First-principles data

Compound & Symmetry & Case & experiment & Functional & Volume [Å³/atom] \\
\hline
NaBa$_{4}$CuC$_{2}$O$_{10}$ & #121 & at 12 GPa & - & r2SCAN+rVV10 & 12.8 \\
SrMgAg2Zn2 & P-3m1 & - & - & OFR2 & 21.1 \\
TiPd & #123 & - & TiPd (Pm-3m): volume = 16.08 Å³/atom (diffraction) & r2SCAN & 15.6 \\
LaY$_{2}$O$_{4}$I & #123 & - & - & r2SCAN+D3(BJ)-ATM & 18.9 \\